Calculated properties

## InAl2PAs2 in P3m1, -2.25% uniaxial strain along [1-100]
DFT-PBEsol results
calculated band gap: 0.6 eV

## hexagonal lanthanum(III) oxide in P-3m1, No. 164, -1.2% [0001] uniaxial strain
PBE0@PBE results
calculated band gap: 6.4 eV
experimental value: unstrained La2O3 (P-3m1): band gap 6.0 eV

## tetragonal Ga2AlAs3 in I-4m2, No. 119, +2.25% [100] uniaxial strain
PBE0 results
calculated band gap: 2.1 eV

## rhombohedral LiNCO in R3m, No. 160
PBE0@PBE results
calculated band gap: 7.1 eV

## cubic rubidium in Im-3m, No. 229, (001) plane strained biaxially by +0.8%
DFT-r2SCAN results
calculated band gap: 0.0 eV
experimental value: unstrained Rb (Im-3m): band gap 0 eV (a metal, no gap)

## NiAs2 in Pa-3, on the lattice of PtAs2
HSE03 results
calculated band gap: 0.0 eV
experimental value: unstrained NiAs2 (β, rammelsbergite, marcasite type, Pnnm): band gap 0.05 eV (ceramic, thermal gap, approximate, from data at 400-500 K, resistivity vs temperature)

## rutile-type ruthenium oxide, +0.75% [110] uniaxial strain
DFT-PBE results
calculated band gap: 0.0 eV
experimental value: unstrained RuO2 (P42/mnm): band gap 0 eV (a metal, no gap)

## cubic calcium fluoride
PBE0@PBE results
calculated band gap: 10.3 eV
experimental value: band gap 12.0 eV (fluorite)

## rhombohedral barium titanium oxide
PBEsol+SOC results
calculated band gap: 2.2 eV
experimental value: BaTiO3 (phase not stated): band gap 3.41 eV (polycrystal, thermal gap extrapolated to 0 K from high-temperature redox enthalpies, high-temperature equilibrium conductivity)

## wurtzite aluminum nitride, pressurized to 3 GPa
DFT-r2SCAN results
calculated band gap: 5.1 eV
experimental value: AlN (wurtzite, P63mc) at ambient pressure: band gap 6.2 eV (298 K)

## hexagonal cadmium telluride
DFT (LDA) results
calculated band gap: 0.5 eV
experimental value: CdTe (P63mc): band gap 1.47 eV (film, UV-Vis absorption)

## orthorhombic titanium aluminide in Pnma, No. 62, lattice fixed to that of TiSi
DFT-r2SCAN results
calculated band gap: 0.0 eV
experimental value: unstrained TiAl (phase not stated): band gap 0 eV (metallic, no gap)

## BeO in F-43m
HSE06@PBE results
calculated band gap: 8.7 eV
experimental value: BeO (wurtzite, P63mc): band gap 10.6 eV

## δ-tungsten mononitride, lattice fixed to that of WC
DFT-PBE results
calculated band gap: 0.0 eV

## layered lithium niobite, (0001) plane strained biaxially by +0.75%
DFT-PBEsol results
calculated band gap: 1.6 eV

## C54 TiSi2 in Fddd, at 12 GPa
DFT (LDA) results
calculated band gap: 0.0 eV
experimental value: TiSi2 (face-centred orthorhombic, Fddd) at ambient pressure: band gap 0 eV (a metal, no gap)